{"formula": "BaRhCoP2", "sg": "I-4m2", "xc": "LDA", "formation energy from the elements [eV per atom]": -1.0}
{"formula": "BaCo2F6", "sg": "#162", "xc": "r²SCAN", "largest atomic spin magnetic moment [Bohr magnetons]": 2.700}
{"formula": "Y2AgC", "sg": "#166", "xc": "r²SCAN", "formation energy from the elements [eV per atom]": -0.4}
{"formula": "Ga6AsSb5", "sg": "Pmm2", "xc": "PET-MAD-S 1.6 (machine-learned potential)", "θD from elastic constants [K]": 260.9}
{"formula": "YAl2 (yttrium dialuminide)", "sg": "#191", "case": "(0001)-plane biaxial strain: -1%", "expt.": "unstrained YAl2 (Fd-3m): band gap 0 eV (a metal, no gap)", "xc": "PBEsol", "calculated bandgap [eV]": 0.0}
{"formula": "Ag2CO3", "sg": "P21/m", "case": "at 12 GPa", "expt.": "Ag2CO3 (P21/m) at ambient pressure: volume 12.57 Å³/atom (diffraction)", "xc": "r²SCAN", "volume per atom [Å^3/atom]": 11}
{"formula": "Pt2Ni2CuRu3", "sg": "#69", "case": "(001)-plane biaxial strain: +2%", "xc": "PBEsol", "cell length a [Å]": 7.446, "length of lattice vector b [Å]": 7.528, "c [Å]": 7.482, "ρ_calc [g/cm3]": 13.85, "average nearest-neighbor distance [Å]": 2.639, "min. Ru–1NN distance [Å]": 2.639}
{"formula": "BiCuHfS4", "sg": "#74", "xc": "PBEsol", "lowest zone-centre optic mode frequency (negative when imaginary) [cm-1]": 38.38, "average lattice thermal conductivity at 300 K [W/(m·K)]": 3.731, "direction-averaged lattice contribution to the thermal conductivity at 300 K with every element isotopically pure [W/(m·K)]": 3.736}